Formula	Symmetry	Case	Theory	Theoretical band gap [eV]	experiment
Au₅Ag	P4/mmm	-	SCAN	0.00	-
Ba₂AgCuBi₂	P-6m2	-	HSE06	0.00	-
LuCoIrGe₂	I-4m2	(001)-plane biaxial strain: +1.5%, cell clamped out of plane	HSE06	0.00	-
BaZrN₂	P4/nmm	-	HSE06	2.04	band gap = 1.97 eV (polycrystal, optical absorption edge)